At the r²SCAN+rVV10 level, Co2P2O7 (010) (P2_1/c) (9.7 Å film) (remark: not the ground state) shows a largest spin moment on one atom of 2.651 μB.
According to LDA, MnTl2GeCl6 (R-3) (remark: not the ground state) has a largest spin moment on one atom of 4.693 μB.
According to TASK, Bi substituting for Te in MnTe (I-4m2) (1 in 16) has a largest spin moment on one atom of 4.455 μB.
According to vdW-DF-cx, ReSc6O12 (10-11) (R-3) (11.7 Å film) has a largest spin moment on one atom of 0.640 μB.
At the PBEsol level, V2FeAg2RbO8 (P-3) (remark: not the ground state) shows a largest spin moment on one atom of 3.832 μB. As measured, it has an ordered moment of 3.3 μB (for Fe, 1.5 K, neutron powder diffraction).
According to rVV10, WFeO4Cl (P4/nmm) (remark: not the ground state) has a largest spin moment on one atom of 3.807 μB.
At the r2SCAN level, Ru2NaKO6 (C2/c) (remark: not the ground state) shows a largest spin moment on one atom of 0.482 μB.
At the HSE06 level, Rb2TiF5 (Immm) shows a largest spin moment on one atom of 0.906 μB.
At the HSE06 level, VHfO4 (010) (P2_1/c) (7.7 Å film) shows a largest spin moment on one atom of 1.584 μB.
According to r²SCAN+rVV10, Nb incorporated on the Si sublattice in β-Si3N4 (8.33% Nb) (remark: doubtful: differences from other cells or methods may come from unequal k-meshes, smearings or other settings) has a largest spin moment on one atom of 0.453 μB.
At the PBEsol level, the neutral Ti vacancy in Ti2FeO5 (P-1) (32-atom cell) shows a largest spin moment on one atom of 3.652 μB.
According to HSE06, CsKOs2F12 (R-3m) has a largest spin moment on one atom of 1.484 μB and a median energy of the optical transitions of 11.18 eV.
According to r2SCAN, EuCl2 (Pnma) has a largest spin moment on one atom of 6.931 μB.
According to TPSS, FeCd4OSe4 (I-4) has a largest spin moment on one atom of 3.302 μB.
At the HISS level, C substituting for As in Ba2MgAs2 (Ibam) (1 in 12) (remark: doubtful: differences from other cells or methods may come from unequal k-meshes, smearings or other settings) shows a largest spin moment on one atom of 0.589 μB.
According to PBEsol+SOC, UOSe (100) (P4/nmm) (7.6 Å film) has a largest spin moment on one atom of 1.772 μB and a largest orbital moment on one atom, in size of 2.656 μB.